Computed values

DFT (LDA) run on (11-20) rhombohedral ordered PbSe0.5Te0.5 surface (R-3m, No. 166), 9.0 Å thick film finished: IP = 4.9 eV
DFT-PBEsol run on orthorhombic NaCoO2 (Pmmn, No. 59) finished: magnetic moment = 0.2 μB per atom
DFT (r2SCAN) run on trigonal La2Y2Lu2O9 (P3m1, No. 156), point defect Lu_La⁰ (site 2 of 2), 45-atom supercell, elemental reference states (remark: doubtful: it includes the strain energy of another functional's geometry) finished: E_form = -0.4 eV
RPBE run on (100) tetragonal ordered Hg0.2Mg0.8Te surface (I-4, No. 82), 20.4 Å thick film (remark: doubtful: it includes the strain energy of another functional's geometry) finished: γ_surf = 0.4 J m-2
DFT-PBEsol run on (11-20) hexagonal NbCu surface (P6_3/mmc, No. 194), 8.0 Å thick film finished: density of states within about 0.2 eV of the Fermi energy = 0.753 states/eV per atom
SCAN run on SnSi3Ge4 (Pmm2), neutral Sn vacancy, 32-atom cell finished: computed electronic gap between occupied and empty levels = 0.000 eV
SCAN run on SrS, slab model of the (110) surface, thickness ≈ 8 Å, Ca substituted for the outermost Sr finished: IP = 4.8 eV
DFT (r2SCAN) run on orthorhombic ordered TaAs0.5P0.5 (Imm2, No. 44) (remark: doubtful: it includes the strain energy of another functional's geometry) finished: heat of formation = -0.8 eV/atom
optB88-vdW run on (001) MnP-type PtGe surface (Pnma, No. 62), 15.2 Å thick film (remark: doubtful: it includes the strain energy of another functional's geometry) finished: γ_surf = 1.2 J m-2
DFT-PBE run on (100) orthorhombic InAl2P2As surface (Imm2, No. 44), 8.0 Å thick film finished: IP = 5.3 eV
DFT (LDA) run on (0001) alpha-quartz SiO2 surface (P3_221, No. 154), 9.1 Å thick film (remark: doubtful: it includes the strain energy of another functional's geometry) finished: γ_surf = 2.6 J m-2; vs expt.: SiO2 (quartz, P3121): mean surface energy = 0.78 J/m² (powder)
DFT (r2SCAN) run on η2-AlCu (C2/m), neutral Cu-on-Al antisite (next to 5 Al and 6 Cu), 30-atom cell, Al-rich finished: E_form = 1.0 eV
DFT (LDA) run on (110) monoclinic LiSn surface (P2/m, No. 10), 10.8 Å thick film (remark: doubtful) finished: density of states within about 0.2 eV of the Fermi energy = 0.342 states/eV per atom
rev-vdW-DF2 run on monoclinic PtPdSi2 (P2_1/m, No. 11), point defect V_Pd⁰, periodic cell with 32 atoms finished: density of states within about 0.4 eV of the Fermi energy = 0.259 states/eV per atom
PET-OMat-S (machine-learned potential) run on inverse Heusler Mn2RuSi (F-43m) finished: cell volume per atom = 12 Å3/atom
PW91 run on ordered W0.5Mo0.5Te0.5Se1.5, 2D form (remark: doubtful) finished: conduction band minimum below the vacuum level = 3.5 eV
DFT (LDA) run on GaHg (P213) (remark: doubtful: it includes the strain energy of another functional's geometry) finished: heat of formation = 0.1 eV/atom
PET-OMat-S+D3(BJ) (machine-learned potential) run on WMoSe4 (P-6m2), V substituting for Mo, under +2.4% of biaxial strain in the (0001) plane, 1 in 4 finished: substitution energy = -0.2 eV
r2SCAN+rVV10 run on (001) NaCl-type YSb surface, 12.2 Å thick film finished: density of states within about 0.2 eV of the Fermi energy = 0.087 states/eV per atom
DFT-PBEsol run on rhombohedral InGaO3 (R3c, No. 161) finished: cell volume per atom = 11 Å3/atom; vs expt.: InGaO3 (P63/mmc): volume = 11.42 Å³/atom (diffraction)
DFT (r2SCAN) run on (010) monoclinic ordered Ga0.25Al0.75As surface (Cm, No. 8), 4.0 Å thick film (remark: doubtful: it includes the strain energy of another functional's geometry) finished: γ_surf = 0.6 J m-2
DFT (r2SCAN) run on (11-20) rhombohedral Al5N2P2As surface (R3m, No. 160), 5.4 Å thick film finished: IP = 5.4 eV
HSE06@PBE run on (110) tetragonal ordered CsBr0.5I0.5 surface (P4/mmm, No. 123), 6.2 Å thick film finished: computed minimum direct band gap = 4.612 eV
DFT-PBEsol run on (010) orthorhombic CoB surface (Pnma, No. 62), 6.1 Å thick film finished: γ_surf = 3.5 J m-2